First-principles data

| compound | symmetry | case | measured | theory | computed E$_{gap}$ [eV] |
|---|---|---|---|---|---|
| SrCaNI | P6$_3$mc | - | - | hybrid DFT (HSE06) | 3.06 |
| HgRhF$_6$ | R$\bar{3}$ | - | - | HISS | 3.40 |
| Ga3P2Sb | P3m1 | - | Ga3P2Sb (alloy, F-43m): band gap 1.65 eV (film) | PBEsol+D3(BJ) | 0.00 |
| TaPtSe$_3$Te | Cm | -3.6% biaxial strain in the (100) plane | - | HSE06+D3(BJ) | 0.00 |
| Co$_6$Zn$_3$Si$_2$Ge | Cmmm | -2% biaxial strain in the (001) plane | - | DFT-PBEsol | 0.00 |
| CuGaSnSe$_4$ | I$\bar{4}$ | on the lattice of CuAlSnSe4 | unstrained CuGaSnSe4 (tetragonal): band gap 1.42 eV | hybrid DFT (HSE06) | 1.59 |
| PtPdAgGa | P4mm | on the lattice of PtPdAgAl | - | DFT (r2SCAN) | 0.00 |
| Zn$_4$AuCu | P4/mmm | on the lattice of Pd4AuCu | - | vdW-DF2 | 0.00 |
| CuHg$_2$InSe$_4$ | I$\bar{4}$ | +1% biaxial strain in the (001) plane, other dimensions held | - | HISS | 0.68 |
| ordered Ga$_{0.25}$In$_{0.75}$As | P$\bar{3}$m1 | +3% shear strain between [1-100] and [0001] | unstrained Ga0.25In0.75As (alloy, F-43m): band gap 0.57 eV (12 K, band-to-band photoluminescence peak) | hybrid DFT (HSE06) | 0.00 |
| Cs$_6$OTe$_2$ | P$\bar{3}$m1 | - | - | DFT (LDA) | 1.45 |
| Ag$_2$ZnSiTe$_4$ | I$\bar{4}$2m | - | - | PBE0 | 1.52 |
| Mg2CdO3 | Cmcm | on the lattice of Mg2ZnO3 | - | hybrid DFT (HSE06) | 3.02 |
| α-caesium antimony chloride | P$\bar{3}$m1 | on the lattice of Cs3As2Cl9 | unstrained Cs3Sb2Cl9 (P-3m1): optical gap 3.09 eV (powder) | hybrid DFT (HSE06) | 2.89 |
| CdHg$_3$H$_4$Br$_4$ | P1 | - | - | hybrid DFT (HSE06) | 2.69 |
| CaLu2AlO | P4/mmm | - | - | HSE12s | 0.00 |